Calculated properties

PET-MAD, by classical dynamics gives Na6Ti2O7 (P2/c) (element: Na, temperature: 600, vacancies: 2) a log₁₀ of the sodium self-diffusion coefficient (or its upper limit) from molecular dynamics with a universal machine-learning potential at 600 K with 2% of Na sites vacant of -7.08 cm²/s, a log₁₀ Na-ion conductivity (or upper bound) at 600 K with 2% Na vacancies from MD with a universal interatomic potential of -2.05 S/cm and an activation energy for Na diffusion with 2% Na vacancies from MD with a universal potential of 0.31 eV.
DFT-HSE06 gives cubic rubidium lead trichloride a calculated bandgap energy of 2.8 eV.
AFQMC on cohesion (with the RPA's size correction) gives tetragonal CuZn2GaTe4 (I-42m, No. 121) an auxiliary-field QMC cohesive energy E_coh of 2.82 eV/atom and a fraction of the cohesive energy due to electron correlation of 49 %.
DFT-HSE06 predicts that Ba3CaRu2O9 (P63/mmc) has a calculated bandgap energy of 2.7 eV.
PBEsol+DMFT at 600 K, paramagnetic gives hexagonal MnP2O7 (P6_3/m, No. 176) a largest single-axis instantaneous local moment from dynamical mean-field theory of 3.15 μ_B and a largest long-lived local moment of the paramagnet along a single axis from dynamical mean-field theory of 2.97 μ_B.
DFT-r2SCAN gives Heusler Ni2MnSb (Fm-3m, No. 225) a volume per atom of 14 Å³ per atom. When Ni2MnSb (Fm-3m) is measured, the volume is 13.50 Å³/atom (diffraction).
DFT-HSE06 gives hexagonal NaAlPH (P6_3mc, No. 186) a calculated bandgap energy of 3.1 eV.
the RPA on formation and cohesion (on r²SCAN's orbitals) predicts that Zr4Zn2O (C2/m) has an atomisation energy per atom within the random phase approximation (RPA) of 5.04 eV/atom.
r²SCAN+rVV10 predicts that monoclinic ZnSiAsP (Cc, No. 9) has a crystallographic density Dx of 4.15 g/cm^3, an energy above the convex hull of competing phases of 3 meV per atom and a cohesive energy of the solid of 3.60 eV/atom.
DFT-r2SCAN gives tetragonal KMgAs (P4/nmm, No. 129) a crystallographic density Dx of 2.86 g/cm^3, an energy above the convex hull of competing phases of -123 meV per atom and a cohesive energy of the solid of 2.66 eV/atom.
DFT-HSE06 predicts that orthorhombic Rb2CuTaSe4 (Fddd, No. 70) has a calculated lowest direct bandgap of 3.07 eV.
r²SCAN+U predicts that tetragonal CuCdF4 (I4/mcm, No. 140) has a magnetization M of 0.0 μB per atom.
DFT-r2SCAN gives tetragonal La2FeGa10 (I4/mmm, No. 139) a calculated bandgap energy of 0.0 eV.
the RPA on the bulk modulus (on r²SCAN's orbitals) gives hexagonal SrZrNi2As2 (P6_3/mmc, No. 194) a bulk modulus in the random-phase approximation of 99.3 GPa.
DFT-r2SCAN predicts that triclinic Ca3Al3N5 (P-1, No. 2) has a G of 65 GPa and a Young's modulus of elasticity of 165 GPa.
DFT-HSE06 gives SrNb2O6 (Pbcn) a calculated lowest direct bandgap of 5.48 eV, a crystallographic density Dx of 5.07 g/cm^3 and an energy above the convex hull of competing phases of 10 meV per atom. When SrNb2O6 (P21/c) is measured, the band gap is 4.18 eV (powder, UV-vis diffuse reflectance absorption edge). When SrNb2O6 (monoclinic, P21/c) is measured, the density is 5.11 g/cm³ (298 K).